{"compound": "Laves phase CsBi2", "space_group": "Fd-3m", "experiment": "Debye temperature 123 K (single crystal, calorimetric, low-temperature specific heat)", "method": "vdW-DF-cx", "longitudinal speed of sound [km/s]": 2.45, "transverse speed of sound [km/s]": 1.24, "Debye temperature [K]": 124}
{"compound": "rutile MnF2", "space_group": "P42/mnm", "experiment": "longitudinal speed of sound 5.779 km/s (rutile, 300 K, Hill average of single-crystal constants, pulse ultrasonic), transverse speed of sound 2.802 km/s (rutile, 298 K, isotropic Hill average from single-crystal elastic constants, ultrasonic pulse), Debye temperature 392.4 K (rutile, 293 K, from elastic constants, Hill average of single-crystal constants, pulse ultrasonic)", "method": "BLYP", "longitudinal speed of sound [km/s]": 5.62, "transverse speed of sound [km/s]": 2.72, "Debye temperature [K]": 371}